compound; symmetry; system; functional; result; lab value
Sc3CoC4; Immm; -; PET-MAD-S 1.6 (machine-learned potential); atomic volume 11.0 Å³ per atom; volume = 11.11 Å³/atom (293 K, diffraction)
cubic antiperovskite Ba3NAs; -; +1% uniaxial strain along [111]; r²SCAN; "strain energy per atom 0.551 meV atom⁻¹; uniaxial stress (tension positive) 0.620 GPa"; -